Calculated properties

Be₂Nb [#191] was studied in DFT-LDA, where its formation energy from the elements equals -0.16 eV/atom. In experiments on Be2Nb (Fd-3m), the formation enthalpy is -14.6 kcal/mol (298 K). Within r2SCAN meta-GGA, ordered Hg₀.₂₅Zn₀.₅Cd₀.₂₅S₀.₂₅Se₀.₇₅ [#8] is found to have a formation energy from the elements of -0.68 eV/atom. Within DFT-LDA, AlKS₂ [#119] (remark: doubtful: it includes the strain energy of another functional's geometry) is found to have a formation energy from the elements of -1.36 eV/atom. Within DFT (PBEsol), AlCrGa₃ [#166] is found to have a formation energy from the elements of -0.12 eV/atom. Within rSCAN, BaCl₄F₂Si [#139] (remark: doubtful: it includes the strain energy of another functional's geometry) is found to have a formation energy from the elements of -2.37 eV/atom. Within DFT (PBEsol), AsBr₃Zn₃ [#6] is found to have a formation energy from the elements of -0.68 eV/atom. Within PET-MAD-S 1.6 (machine-learned potential), Cl₆CsIrRb₂ [#87] is found to have a formation energy from the elements of -1.65 eV/atom. ordered Cs₀.₂₅K₀.₂₅Rb₀.₅AgTe [#107] was studied in AM05 (remark: doubtful: it includes the strain energy of another functional's geometry), where its formation energy from the elements equals -0.56 eV/atom. Ni₅V [#65] was studied in MACE-MPA-0 (machine-learned potential), where its formation energy from the elements equals -0.18 eV/atom. Within r2SCAN meta-GGA, CsCl-type ScZn is found to have a formation energy from the elements of -0.42 eV/atom. As measured, it has a formation enthalpy of -83 kJ/mol (298 K, high-temperature direct synthesis calorimetry). SnPb3 [R3m] was studied in r2SCAN meta-GGA, where its formation energy from the elements equals 0.14 eV/atom. Within DFT (PBEsol), ordered Mg₀.₂₅Cd₀.₇₅O [#65] is found to have a formation energy from the elements of -1.44 eV/atom.